First-principles data

[GW (G0W0 from LDA)] HfSnS4 [P-3m1]: calculated direct band gap = 2.515 eV
[TPSS] trigonal selenium [No. 152]: calculated direct band gap = 1.121 eV [measured: smallest direct gap = 1.95 eV (at an unstated temperature)]
[DFT (LDA)] intermetallic Pt₂NiAg₂Cu₇ [No. 25]: calculated band gap E_g = 0.00 eV
[PET-OMAD-S (machine-learned potential)] intermetallic CdZn₂ [No. 191]: elastic constant C11 = 93.57 GPa, elastic constant C12 = 75.59 GPa, elastic constant C13 = 54.00 GPa, elastic constant C33 = 66.06 GPa, elastic constant C44 = -14.79 GPa